Computed values

In the lab, Al (Fm-3m) shows a volume of 16.41 Å³/atom (diffraction). According to GGA-PBEsol, Al has a V/N of 16 Å³/atom.